Na<sub>2</sub>LaBiTeS<sub>3</sub> (Pm), +1% strain along the [001] axis, no transverse cell relaxation by GW (G0W0 from r2SCAN) => calculated energy band gap 2.8 eV
F$_6$WYb (Fm$\bar{3}$m, No. 225) by SevenNet-0 (machine-learned potential) (remark: without LO-TO splitting) => highest optical phonon frequency at Γ 596 1/cm
Si4GeSn3 (Pmm2) by SCAN+rVV10 => density of states within about 0.2 eV of the Fermi energy 0.022 states/eV per atom
TlRbHgTe (F-43m) by SevenNet-0+D3(BJ) (machine-learned potential) => compression modulus 24 GPa
zinc-blende gallium nitride (F-43m), (110) plane strained biaxially by +2.4% by HSE12s => calculated energy band gap 2.8 eV [measured: unstrained GaN (zincblende, F-43m): band gap = 3.23 eV (298 K)]
LaCu2InO4 (P-3m1), -1.5% biaxial strain in the (0001) plane by hybrid DFT (HSE06) => unit-cell parameter a 3.543 angstrom, c 11.56 angstrom, calculated density 5.878 g/cm³, mean NN distance 1.942 angstrom, shortest Cu–X distance (X in the first shell) 1.815 angstrom, maximum first-shell bond length around copper 1.828 angstrom
Pb<sub>3</sub>Sn<sub>2</sub>Se<sub>2</sub>Te<sub>3</sub> (R3m) by MACE-MPA-0 (machine-learned potential) => Voigt–Reuss–Hill shear modulus 17.25 GPa, isotropic Young's modulus in the Voigt–Reuss–Hill (VRH) scheme 44.54 GPa, elastic stiffness constant C<sub>11</sub> 60.97 GPa, elastic stiffness constant C<sub>12</sub> 22.68 GPa, elastic stiffness constant C<sub>13</sub> 26.52 GPa, elastic stiffness constant C<sub>33</sub> 47.90 GPa
LaPtGe (P6<sub>3</sub>/mmc) by DFT-PBEsol => ρ<sub>0λ</sub> along c 10.31 10⁻¹⁶ Ω m²
strontium pyrotantalate (Sr<sub>2</sub>Ta<sub>2</sub>O<sub>7</sub>) (Cmcm), 20 GPa by SevenNet-0+D3(BJ) (machine-learned potential) => V/N 12 Å^3/atom [measured: Sr2Ta2O7 (Cmc21) at ambient pressure: volume = 13.84 Å³/atom (diffraction)]
GaAl3N3As (P3m1), -2.4% biaxial strain in the (0001) plane by hybrid DFT (HSE06) (remark: without LO-TO splitting) => highest optical phonon frequency at Γ 748 1/cm
CsKS (F-43m) by DFT (r2SCAN) (remark: without LO-TO splitting) => highest optical phonon frequency at Γ 145 1/cm
Ca<sub>2</sub>IrH<sub>5</sub> (I4mm) by DFT (r2SCAN) => effective mass of electrons 0.60 m_e
ZnPb<sub>2</sub>Sn<sub>2</sub>Te<sub>5</sub> (Imm2) by DFT-PBEsol => density of states within about 0.2 eV of the Fermi energy 0.152 states/eV per atom
Sc<sub>3</sub>GaO (Pm-3m) by DFT (r2SCAN) => unit-cell parameter a 4.336 angstrom, calculated density 4.492 g/cm³, mean NN distance 2.348 angstrom, minimum Ga–neighbor distance d<sub>min</sub> 3.066 angstrom
Ba2YK5S6 (C2/m) by DFT-PBEsol => compression modulus 18 GPa
Ag<sub>5</sub>SnSb (P4/mmm) by r2SCAN+SOC => density of states within about 0.2 eV of the Fermi energy 0.284 states/eV per atom